With HSE, we obtain for trigonal SnSi5C4Ge2 in P3m1 a heat of formation of 0.35 eV atom⁻¹.

Calculations on triclinic AuSeH in P-1 with r2SCAN+D3(BJ) yield a volume of 21.0 Å³/atom.

With GGA-PBEsol, we obtain for tetragonal Pt2CoAl3 in P4/mmm a volume of 13.3 Å³/atom.

With GGA-PBEsol, we obtain for tetragonal SnPbGe2 in P-4m2 a N(E) within ~0.2 eV of E_F of 0.114 states/eV per atom, a shear modulus (VRH average) of 23.24 GPa, a polycrystalline Young's modulus (Hill) of 59.74 GPa, an elastic stiffness coefficient c11 of 80.09 GPa, an elastic stiffness coefficient c12 of 23.60 GPa and an elastic stiffness coefficient c13 of 35.62 GPa.

With r2SCAN+rVV10, we obtain for SrCa3Rh in Pm-3m a theoretical E_gap of 0.00 eV.

With r²SCAN, we obtain for orthorhombic CsCa2TaO5 in Immm a heat of formation of -3.00 eV atom⁻¹.

With GGA-PBEsol, we obtain for hexagonal ZrTaAlC in P-6m2 a bulk elastic modulus of 168 GPa.

Calculations on orthorhombic Cd5AuAg2 in Immm with MACE-MPA-0 (machine-learned potential) (remark: doubtful: it relaxed to a cell whose proportions differ from the given one's by over 8%) yield a bulk elastic modulus of 66 GPa.

Calculations on trigonal Y2S2Te in P-3m1 with optB88-vdW yield a lowest zone-center optical phonon frequency (negative if imaginary) of 86.58 cm⁻¹.

With GFN1-xTB (tight binding), we obtain for trigonal InAl5As3P3 in P3m1 a volume of 22.3 Å³/atom.

Calculations on cubic MgZn3Te4 in P-43m (biaxially strained by -1.5% in the (110) plane) with GW (G₀W₀@PBE) yield a theoretical E_gap of 2.23 eV. In the lab, unstrained MgZn3Te4 (alloy, F-43m) shows a band gap of 2.4 eV (UV-vis-NIR transmittance).

With r²SCAN, we obtain for periclase (MgO) (+1.5% strain along the [111] axis, no transverse cell relaxation) an avg. NN distance r_NN of 2.108 Å, a minimum first-shell distance around Mg of 2.108 Å and a distance from magnesium to the furthest atom in its first coordination sphere of 2.108 Å.

Calculations on MnFeAl2 in Fm-3m with HSE12s yield a lowest zone-center optical phonon frequency (negative if imaginary) of 155.8 cm⁻¹.

Calculations on tetragonal MgHfZn in P4/nmm with SOGGA11 yield a volume of 20.5 Å³/atom.

Calculations on CsKO in R3m with GGA-PBEsol (remark: without LO-TO splitting) yield a maximum zone-center phonon frequency (no LO-TO splitting) of 272 cm⁻¹.

Calculations on LiAgGa2Te4 in I-4 with r2SCAN+SOC yield a heat of formation of -0.54 eV atom⁻¹.

With G0W0+BSE, we obtain for trigonal ZnSnF6 in P312 an electron–hole binding energy of the lowest direct excitonic state of 1.240 eV and a n at 589 nm including e–h interaction of 1.532.

With GGA-PBEsol, we obtain for orthorhombic Al5PAsSb3 in Imm2 (external pressure of 1 GPa) a volume of 25.5 Å³/atom.

With r²SCAN, we obtain for CsScO2 in R-3m a ρ_calc of 5.350 g/cm3, an avg. NN distance r_NN of 2.401 Å, a unit-cell parameter a of 3.344 Å, a c lattice constant of 20.18 Å and a mean distance d_avg of the 6 nearest atoms from the Sc site of 2.198 Å.

Calculations on monoclinic PdAs2 in C2/c with LAK yield a theoretical E_gap of 0.61 eV.

Calculations on CaCoOS in Cmc21 (+3% shear strain between [010] and [100]) with GGA-PBEsol yield a magnetization M of 0.00 μB per atom.

With PET-MAD-S 1.6 (machine-learned potential), we obtain for Sc3Ti3Ru2Al4 in I4/mmm (+4.5% shear strain between [100] and [001]) a lowest zone-center optical phonon frequency (negative if imaginary) of 110.4 cm⁻¹.

With vdW-DF, we obtain for rhombohedral LaInTe2 in R3m (+1% uniaxial strain parallel to [11-20]) a volume of 41.6 Å³/atom.

Calculations on rhombohedral BaSr2Tl4O9 in R32 with revM06 yield a theoretical E_gap of 2.79 eV.

Calculations on tetragonal CaLa2Zn in P4/mmm (biaxially strained by +0.8% in the (100) plane) with HSE yield a N(E) within ~0.2 eV of E_F of 0.673 states/eV per atom, a Fermi velocity averaged over the Fermi surface of 3.108 10⁵ m/s, a ΔE vs. the undeformed cell of 0.787 meV atom⁻¹ and an average in-plane normal stress (+ tensile, − compressive) of 0.390 GPa.

With HSE, we obtain for tetragonal LaPdGe2Si in I4mm ((100) biaxial strain, ε_∥ = +2%, ε_⊥ = 0) a lowest zone-center optical phonon frequency (negative if imaginary) of 84.53 cm⁻¹.

Calculations on rhombohedral Cd4ZnSeTe4 in R3m with GGA-PBEsol (remark: doubtful: two programs disagree under PBEsol) yield a lattice thermal conductivity κ_L along c at 300 K of 4.173 W/mK.

With AM05, we obtain for cubic CsVCl6 in F-43m a CBM effective mass of 3.33 mₑ.

With SCAN, we obtain for Hf3VC2N2 in P4mm (remark: doubtful: the run may have ended in a false, metastable or unconverged electronic or spin state) a volume of 11.2 Å³/atom.

Calculations on hexagonal TiSi2C3 in P63mc (+2% uniaxial strain parallel to [0001]) with SOGGA11 yield a volume of 11.4 Å³/atom.

With GGA-PBEsol, we obtain for monoclinic Ba2HgSOBr2 in Cm a static relative permittivity of 10.0.

Calculations on hexagonal Ti3Ru2In3 in P-62m with r2SCAN+D3(BJ)+SOC yield a N(E) within ~0.2 eV of E_F of 0.709 states/eV per atom.